First-principles data

Formula & Symmetry & System & Functional & Remark & Result & lab value \\
\hline
HfZrO4 & I41/a & -0.5% biaxial strain in the (001) plane & r2SCAN & - & average volume per atom 11.0 Å^3/atom & - \\
Al6Si5 & R-3c, no. 167 & +2% uniaxial deformation along [0001] & TPSS & - & reciprocal of the direction-averaged inverse hole effective mass 0.358 m_e; strain-induced change in total energy 3.534 meV per atom; σ (uniaxial, tension positive) 2.963 GPa & - \\
Au3Ag4 & I4/mmm & - & MS-B86bl & doubtful: it includes the strain energy of another functional's geometry & ΔEf -0.01 eV per atom & - \\
magnesium telluride & R3m, no. 160 & - & r2SCAN & - & average volume per atom 33.8 Å^3/atom & MgTe (P63mc): volume = 33.00 Å³/atom (diffraction) \\
SnZrSe3Te & Pm & - & HSE06 & - & density of states within about 0.2 eV of the Fermi energy 0.128 states/eV per atom & - \\
Ca2OsBiO6 & R-3 & -3% biaxial strain in the (0001) plane & PBEsol & doubtful: two programs disagree under PBEsol & average volume per atom 13.3 Å^3/atom & - \\
BaAuSn & P-6m2, no. 187 & - & PBEsol & - & lowest q = 0 optical phonon frequency ν_opt (minus sign if imaginary) 74.30 cm^-1 & - \\
RbSeO2F & P21/m & - & HSE06 & - & shortest F–neighbor distance in the first coordination shell 1.863 angstrom; longest F–X distance (X = first-shell neighbor) 1.863 angstrom & - \\
AlVCl4I2 & C2/m, no. 12 & - & rVV10 & doubtful: the gap is so narrow that the bands may be crossed or inverted & calculated Eg 0.12 eV & - \\
ordered In0.8Al0.2P0.6Sb0.4 & I-4m2, no. 119 & - & PBEsol & - & bulk modulus B0 58 GPa & - \\
Sc5Ge3 & P63/mcm, no. 193 & biaxially strained by +1.5% in the (0001) plane & HSE06 & - & average volume per atom 20.6 Å^3/atom & - \\
indium orthovanadate & Cmcm, no. 63 & external pressure of 5 GPa & r2SCAN & - & average volume per atom 12.8 Å^3/atom & InVO4 (Cmcm) at ambient pressure: volume = 13.53 Å³/atom (diffraction) \\
FeRh2Al4 & I4/mmm, no. 139 & - & MACE-MPA-0 (machine-learned potential) & - & VRH shear modulus G 88.04 GPa; Young's modulus (Voigt–Reuss–Hill average) 222.0 GPa; stiffness matrix element C11 250.5 GPa; stiffness matrix element C12 118.1 GPa; stiffness matrix element C13 96.39 GPa; stiffness matrix element C33 270.4 GPa & - \\
chromium monophosphide & I41md, no. 109 & - & PBEsol & - & density of states within about 0.2 eV of the Fermi energy 0.965 states/eV per atom; avg. Fermi velocity vF 2.297 10⁵ m/s & - \\
NaAu3VTe4 & P-43m, no. 215 & - & SevenNet-0 (machine-learned potential) & without LO-TO splitting & ω_max(Γ) 191 cm^-1 & - \\
Be3ZnTe3S & Imm2, no. 44 & Cm atomic arrangement with 42% mixed pairs & HSE06 & - & theoretical density 4.851 g/cm^3; average nearest-neighbour interatomic distance 2.314 angstrom; unit-cell parameter a 7.871 angstrom; cell parameter along the b axis 7.887 angstrom; c 11.19 angstrom & - \\
Sr2UNiO6 & Fm-3m, no. 225 & - & PBEsol & - & ΔEf -2.64 eV per atom & - \\
Ba2FeTaO6 & P4/mmm & -0.8% biaxial strain in the (001) plane & PBEsol & not the ground state & net magnetic moment μ 0.39 μ_B/atom & - \\
ordered LaZn3Si0.5Ge0.5 & Amm2, no. 38 & - & PBEsol & - & average volume per atom 18.4 Å^3/atom & - \\
Li2HgSiS3Se & Cm & - & MACE-MPA-0 (machine-learned potential) & - & average volume per atom 22.0 Å^3/atom & - \\
Nb2Se3 & P21/m, no. 11 & - & MACE-MPA-0 (machine-learned potential) & - & average volume per atom 21.1 Å^3/atom & volume = 20.02 Å³/atom (diffraction) \\
LaV2O6 & C2/m, no. 12 & biaxially strained by +1.5% in the (010) plane & PBEsol & - & largest local spin magnetic moment μ_spin 0.356 Bohr magnetons; strain-induced change in total energy 1.273 meV per atom; average in-plane stress (σxx + σyy)/2 (tensile > 0) 1.021 GPa & - \\
ordered K0.6Na0.4Br & I4/mmm, no. 139 & using the K3In2Br5 cell parameters & r2SCAN & - & calculated Eg 4.55 eV & - \\
K2Ga2As3 & P21/c, no. 14 & - & GAM & - & reciprocal of the direction-averaged inverse hole effective mass 0.411 m_e & - \\